Task: estimate the rev-vdW-DF2 result for monoclinic Cl4Hf2OTe3 (space group Cm, #8).
Answer: ΔEf -1.55 eV atom⁻¹

Q: What does MACE-MPA-0+D3(BJ) (machine-learned potential) give for monoclinic GaIn3SSe2Te (space group P2/m, #10) ([100], [010] shear strain component = +0.75%)?
A: The E_strain is 0.093 meV/atom and the tangential stress is 0.145 GPa.

Q: What does PBEsol+U+SOC give for YCo2Ge2 (space group I4/mmm)?
A: The density of states within about 0.4 eV of the Fermi energy is 0.706 states/eV per atom.

Q: What does BLYP give for tetragonal Ag2CoSiTe4 (space group I-42m, #121) (remark: doubtful: it includes the strain energy of another functional's geometry)?
A: The ΔEf is 0.05 eV atom⁻¹.

Q: What does r2SCAN+SOC give for Li3VTe4 (space group P-43m)?
A: The calculated minimum direct band gap is 1.304 eV.

Task: estimate the r2SCAN+D3(BJ) result for orthorhombic CdCu4HgI8 (space group Amm2, #38) (remark: doubtful: it includes the strain energy of another functional's geometry).
Answer: ΔEf -0.51 eV atom⁻¹

Task: estimate the DFT-LDA result for WReS2Te2 (space group Cm).
Answer: density of states within about 0.4 eV of the Fermi energy 0.203 states/eV per atom

Task: estimate the rSCAN result for cubic Ge2Rh (space group Fm-3m, #225).
Answer: ΔEf -0.27 eV atom⁻¹

Experimentally, As2BaO8V (P21/c) at ambient pressure has a volume of 13.99 Å³/atom (diffraction).
Task: estimate the r²SCAN result for monoclinic As2BaO8V (space group C2/m, #12) (external pressure of 15 GPa).
Answer: atomic volume 11.9 Å^3/atom

In experiments on GeMg2O4 (spinel, Fd-3m), the optical gap is 5.1 eV (film, spectroscopic ellipsometry).
Task: estimate the HSE result for tetragonal GeMg2O4 (space group I4/mmm, #139).
Answer: calculated bandgap energy 4.36 eV

Q: What does r²SCAN give for monoclinic CoMo4NiRu6 (space group Cm, #8) (+1.5% uniaxial deformation along [001], cell otherwise fixed)?
A: The density of states within about 0.4 eV of the Fermi energy is 1.011 states/eV per atom, the E_strain is 4.096 meV/atom and the σ_uniaxial (tensile > 0) is 6.298 GPa.

Task: estimate the GGA-PBEsol result for monoclinic Cu2F6Sr (space group C2/m, #12).
Answer: density of states within about 0.2 eV of the Fermi energy 0.330 states/eV per atom

Q: What does GGA-PBEsol give for In3Ba2SrAsSb2 (space group Amm2)?
A: The density of states within about 0.2 eV of the Fermi energy is 0.487 states/eV per atom.

Task: estimate the GGA-PBEsol result for hexagonal BrCl2Cs (space group P6_3/mmc, #194) (ε_biax = +1% in the (0001) plane).
Answer: atomic volume 49.6 Å^3/atom

Q: What does r²SCAN give for monoclinic Br2Pb3Te2 (space group C2/m, #12) (ε_biax = -0.75% in the (001) plane)?
A: The atomic volume is 37.8 Å^3/atom.

Q: What does HSE give for hexagonal Ni15Pt (space group P-6m2, #187)?
A: The net magnetization is 0.81 μB/atom.

Task: estimate the PET-OMAD-S (machine-learned potential) result for tetragonal Cd3Mg2S3Te2 (space group I-4m2, #119).
Answer: C44 18.74 GPa, Hill-averaged Poisson ratio 0.357, isotropic aggregate VP 3.945 km/s, shear sound speed (polycrystalline) 1.859 km/s and elastic Debye temperature θD 206.2 K

Task: estimate the r²SCAN result for GdPdGe (space group P-62m).
Answer: ΔEf -0.89 eV atom⁻¹

Task: estimate the GGA-PBEsol result for CeN (space group Fm-3m) (remark: without LO-TO splitting).
Answer: highest-frequency Γ mode without LO–TO splitting 315 cm^-1

Task: estimate the r2SCAN+rVV10 result for monoclinic Te4TiW (space group Cm, #8).
Answer: density of states within about 0.2 eV of the Fermi energy 0.607 states/eV per atom

Q: What does HSE give for orthorhombic Au9CuNi2 (space group Cmmm, #65)?
A: The density of states within about 0.4 eV of the Fermi energy is 0.312 states/eV per atom.

Q: What does PET-MAD-S 1.6 (machine-learned potential) give for Sn13C (space group I-4m2) (at 4 GPa)?
A: The atomic volume is 29.8 Å^3/atom.

Task: estimate the r²SCAN result for cubic AgAu4La (space group F-43m, #216).
Answer: density of states within about 0.2 eV of the Fermi energy 0.540 states/eV per atom, arithmetic mean of the Voigt and Reuss shear moduli 18.76 GPa, Hill-averaged Young's modulus 53.39 GPa, C11 142.2 GPa, C12 101.5 GPa and C44 17.78 GPa

Task: estimate the SOGGA11 result for CaMgGe (space group P-62m) (+2.4% uniaxial strain along [0001], other dimensions held).
Answer: median energy of optical transitions 2.192 eV, E_strain 3.050 meV/atom and σ_uniaxial (tensile > 0) 1.933 GPa

Task: estimate the r²SCAN result for orthorhombic AuS3SnY (space group Cmcm, #63) (ε_biax = +1.5% in the (001) plane).
Answer: atomic volume 24.9 Å^3/atom

Q: What does r²SCAN give for rhombohedral Cu3Mo3Pt2 (space group R32, #155)?
A: The density of states within about 0.2 eV of the Fermi energy is 0.510 states/eV per atom.

Q: What does r²SCAN give for cubic MgRh2V (space group Fm-3m, #225)?
A: The atomic volume is 14.0 Å^3/atom.

Experimentally, Bi3Se4 (R-3m) at ambient pressure has a volume of 29.67 Å³/atom (diffraction).
Q: What does GFN1-xTB (tight binding) give for Bi3Se4 (space group R-3m) (at 2 GPa) (remark: doubtful: it relaxed to a cell whose proportions differ from the given one's by over 8%)?
A: The atomic volume is 25.0 Å^3/atom.

Task: estimate the r²SCAN result for orthorhombic Cu5NiSn2 (space group Pmm2, #25) (constrained to the AgCu5Sn2 lattice).
Answer: calculated bandgap energy 0.00 eV

Task: estimate the rev-vdW-DF2 result for rhombohedral Hf2S6V (space group R-3, #148) (external pressure of 3 GPa).
Answer: atomic volume 19.0 Å^3/atom

Experimentally, unstrained TeZn (F-43m) has an electron mass of 0.13 m_e.
Q: What does N12 give for wurtzite TeZn (space group P6_3mc, #186) (ε_biax = -1.6% in the (10-10) plane)?
A: The effective mass of electrons is 0.10 m0.

Task: estimate the SevenNet-0 (machine-learned potential) result for orthorhombic BiSbSc8Te6 (space group Fmm2, #42) (-1% uniaxial deformation along [010]).
Answer: atomic volume 25.9 Å^3/atom